ordered GeS₀.₂Te₀.₈ [I4/mmm] by PET-MAD-S 1.6 (machine-learned potential) (remark: without LO-TO splitting) => maximum zone-center phonon frequency (no LO-TO splitting) 187 cm-1
ordered Hf₀.₅Zr₀.₅S₂ [P2₁/m] by PBE (remark: without LO-TO splitting) => maximum zone-center phonon frequency (no LO-TO splitting) 344 cm-1
CuSO₃ [P2₁/m] by MACE-MPA-0+D3(BJ) (machine-learned potential) (remark: without LO-TO splitting) => maximum zone-center phonon frequency (no LO-TO splitting) 920 cm-1
zinc germanium nitride (ZnGeN₂) [P2₁/c] by PBEsol (remark: without LO-TO splitting) => maximum zone-center phonon frequency (no LO-TO splitting) 765 cm-1 [experimental value: ZnGeN2 (Pna21): highest zone-centre phonon = 785.9 cm⁻¹ (single crystal, polarized micro-Raman)]